DFT results

Formula & Symmetry & Method & Shear modulus [GPa] & Young's modulus [GPa] & observed \\
\hline
FeCoGe4 & Cmmm & DFT-r2SCAN & 62 & 157 & - \\
Be1 Cd1 P4 Si2 & No. 82 & DFT-r2SCAN & 56 & 139 & - \\
HfO$_2$ (hafnium oxide) & No. 61 & DFT-r2SCAN & 81 & 213 & HfO2 (P21/c): shear modulus 109.2 GPa (powder, sonic resonance at room temperature); HfO2 (monoclinic, P21/c): Young's modulus 240 GPa (298 K) \\
Ca3 Ni8 O16 Sc1 & No. 6 & DFT-r2SCAN & 73 & 195 & - \\
Ac1 In3 & No. 221 & DFT-PBEsol & 27 & 69 & - \\
Al2 N4 O1 Si1 W1 & No. 156 & r2SCAN+rVV10 & 96 & 241 & - \\
O20 Sb4 Si4 Sr1 Tl2 & No. 162 & r2SCAN+rVV10 & 31 & 79 & - \\
LiInTe2 & P-4m2 & r2SCAN+rVV10 & 12 & 32 & - \\
TlBiSe2 & R-3m & r2SCAN+rVV10 & 23 & 58 & - \\
La2 Ni1 S2 Se2 & No. 139 & DFT-r2SCAN & 41 & 106 & - \\
Al3 Ho1 & No. 166 & DFT-r2SCAN & 66 & 156 & - \\
O4 Ra2 Si1 & No. 62 & DFT-r2SCAN & 37 & 95 & - \\
Ca2NiPdO6 & C2/m & DFT-r2SCAN & 93 & 236 & - \\
I7 Nb3 S1 & No. 12 & r2SCAN+D4 & 7 & 19 & - \\
Fe1 Ga1 O6 Rh2 & No. 7 & r2SCAN+U & 90 & 240 & - \\
ScMoC2 & P63/mmc & DFT-PBEsol & 115 & 302 & - \\
O8 W3 Zn2 & No. 166 & r2SCAN+U & 77 & 201 & - \\
hexagonal perovskite Ba$_5$Nb$_4$O$_{15}$ & - & DFT-r2SCAN & 63 & 161 & - \\
Si1 V5 Zr3 & No. 12 & DFT-r2SCAN & 33 & 90 & - \\
Ag2 Te17 & No. 5 & r2SCAN+rVV10 & 15 & 38 & - \\
TiV2O6 & P42/mnm & DFT-r2SCAN & 116 & 302 & - \\
C1 Pb1 Ta2 & No. 194 & DFT-r2SCAN & 72 & 187 & - \\
B1 C18 N1 Si20 & No. 25 & DFT-r2SCAN & 198 & 457 & - \\
MgZnO2 & P-6m2 & DFT-r2SCAN & 56 & 148 & - \\
Cu1 Mg5 O6 & No. 5 & r2SCAN+U & 108 & 267 & - \\
SrPb4Se5 & P4/mmm & r2SCAN+rVV10 & 29 & 74 & - \\
Ca1 N1 Sr1 & No. 160 & DFT-r2SCAN & 13 & 35 & - \\
Hf1 Ir1 Pt1 Sb2 Sc1 & No. 25 & r2SCAN+rVV10 & 70 & 182 & - \\
B4 Mg3 O1 & No. 166 & DFT-r2SCAN & 123 & 292 & - \\
Be3P2 & I-42d & r2SCAN+rVV10 & 78 & 184 & - \\
Lu1 Nd1 O6 Sc2 & No. 31 & DFT-r2SCAN & 88 & 228 & - \\
Co1 Fe2 Rh1 & No. 51 & DFT-r2SCAN & 96 & 249 & - \\